DFT results

barium platinum phosphide (Ba4PtP) (P2/m, #10), -0.5% equibiaxial strain in (010) | PBEsol | lowest ω_opt(Γ) (< 0 if imaginary) 45.17 1/cm
cesium potassium cerium chloride (CsK2CeCl6) (R3, #146) | r2SCAN | lowest ω_opt(Γ) (< 0 if imaginary) 40.78 1/cm
SrMgCu2Zn2 (P-3m1), on the lattice of SrMgAu2Zn2 | HSE06 | lowest ω_opt(Γ) (< 0 if imaginary) 69.28 1/cm
cadmium zinc telluride (Cd3ZnTe4) (R3m, #160) | PBEsol | lowest ω_opt(Γ) (< 0 if imaginary) 24.39 1/cm
B3AlP3As (Amm2), at 4.5 GPa | MACE-MPA-0 (machine-learned potential) | lowest ω_opt(Γ) (< 0 if imaginary) 82.62 1/cm
chromium nitride (Cr3N) (P-6m2, #187) | HISS (remark: doubtful) | lowest ω_opt(Γ) (< 0 if imaginary) 86.11 1/cm
intermetallic TaVPd2Al2 (P-4m2, #115) | MACE-MPA-0 (machine-learned potential) | lowest ω_opt(Γ) (< 0 if imaginary) 91.67 1/cm
potassium zinc phosphide (KZnP) (P63/mmc, #194), with the lattice vectors of RbZnP | PBEsol | lowest ω_opt(Γ) (< 0 if imaginary) 46.37 1/cm
quartz (SiO2) (P3221, #154), +1% equibiaxial strain in (0001) | PBEsol | lowest ω_opt(Γ) (< 0 if imaginary) 114.2 1/cm | directionally averaged lattice thermal conductivity κ_L at 300 K 4.298 W/m·K | lattice contribution to the thermal conductivity normal to the c axis at 300 K 3.518 W/m·K | lattice thermal conductivity in the c direction at 300 K 5.859 W/m·K | directionally averaged lattice thermal conductivity at 300 K without isotope scattering 4.306 W/m·K; vs expt.: unstrained SiO2 (P3121): thermal conductivity 6.21 W/(m K) (single crystal, in the basal plane, 300 K, TPRC recommended value from compiled measurements); unstrained SiO2 (quartz, P3121): thermal conductivity 7.5 W/(m K) (298 K), thermal conductivity 12 W/(m K) (along c, 323 K)
intermetallic Ta4Cr3 (P6/mmm, #191), uniaxial strain ε = +2.4% along [0001] | r2SCAN | lowest ω_opt(Γ) (< 0 if imaginary) 106.0 1/cm
strontium zirconium oxide (Sr6ZrO8) (Fm-3m, #225), under 8 GPa pressure | PBEsol | lowest ω_opt(Γ) (< 0 if imaginary) 72.49 1/cm | directionally averaged lattice thermal conductivity κ_L at 300 K 8.006 W/m·K | directionally averaged lattice thermal conductivity at 300 K without isotope scattering 8.039 W/m·K
kotulskite (PdTe) (P63/mmc, #194), +1% equibiaxial strain in (0001) | HSE06 | lowest ω_opt(Γ) (< 0 if imaginary) 69.21 1/cm